Calculated properties

When Cd2 Mg2 Se1 Te3 (#156) (+3% shear deformation between [1-100] and [11-20]) is calculated with rSCAN, the computed minimum direct energy gap is 1.601 eV.
We ran N12-SX on CuAu-ordered copper aluminium diselenide (#115) and found that its computed minimum direct energy gap is 1.998 eV. As measured, CuAlSe2 (I-42d) has a band gap of 2.65 eV.
When Al2 Be1 Se1 Te3 (#1) is calculated with MGGAC, the computed minimum direct energy gap is 2.629 eV.
We ran HSE06 on lead tetroxide (Pb3O4) (#55) (+1.5% uniaxial deformation along [010]) and found that its computed minimum direct energy gap is 2.608 eV.
We ran PBE0 on AgAlS2 (R3m) and found that its computed minimum direct energy gap is 3.473 eV. Experimentally, AgAlS2 (chalcopyrite, I-42d) has a band gap of 3.13 eV.
When InN (F-43m) (-1% uniaxial strain along [110]) is calculated with HSEsol, the computed minimum direct energy gap is 0.388 eV. Experiment gives unstrained InN (zincblende, F-43m) a band gap of 0.61 eV (direct).
We ran HSE06 on As1 Ba2 Rb2 Sb1 (#99) and found that its computed minimum direct energy gap is 1.287 eV.
We ran HSE06+D3(BJ) on As1 F1 S3 Se2 (#1) (remark: doubtful: it relaxed to a cell whose proportions differ from the given one's by over 8%) and found that its computed minimum direct energy gap is 1.891 eV.